DFT results

Nb$_3$TiC$_2$N$_2$ (space group R3m), +1.5% strain applied along the [11-20] axis | PET-OMat-S (machine-learned potential) | volume per atom: 11.0 Å³/atom
barium monosilicide (space group Cmcm) | optB88-vdW (remark: doubtful: it includes the strain energy of another functional's geometry) | formation enthalpy: -0.50 eV per atom; vs experimental value: formation enthalpy = -100.2 kJ/mol (powder, Knudsen effusion vapour pressures)
lead sulphide, nanosheet | PET-MAD-S 1.6 (machine-learned potential) (remark: without LO-TO splitting) | maximum zone-center phonon frequency (no LO-TO splitting): 270 cm^-1
NiCr$_3$O$_6$ (space group R3) | PBE (remark: not the ground state) | density: 5.267 g/cm³ | avg. NN distance r$_{NN}$: 1.955 angstrom | cell length a: 4.987 angstrom | unit cell dimension c: 13.64 angstrom | average distance from the Cr site to its 6 nearest neighbors: 1.984 angstrom
In4N3Cl3 (space group Cm), +1% biaxial strain in the (001) plane | PBEsol | E(ε) − E(0): 0.936 meV atom⁻¹ | average in-plane normal stress (+ tensile, − compressive): 0.798 GPa
Ba2TiRuO6 (space group P4/mmm), -0.5% biaxial strain in the (001) plane | PBEsol | out-of-plane strain ε$_⊥$ for the (001) orientation: 0.341 %
V2CrN3 (space group Immm) | SevenNet-l3i5 (machine-learned potential) | wavenumber of the lowest-lying optical phonon at the Brillouin zone centre (negative if imaginary): -134.4 cm^-1
AlAuOSe (space group Pmm2) | PBE+D3(BJ) | mean carrier speed at the Fermi energy: 5.586 10⁵ m/s